DFT results

| Formula | Symmetry | Case | measured | Functional | Work function [eV] |
|---|---|---|---|---|---|
| La4Ir2Rh | C2/m | (001) surface, 12.6 Å film | - | DFT-PBEsol | 2.83 |
| tetragonal copper bismuth oxide(100) slab | No. 139 | thickness t = 5.9 Å | Bi2CuO4 (P4/ncc): work function = 5.79 eV (film, UPS secondary-electron cutoff) | r2SCAN+SOC | 4.73 |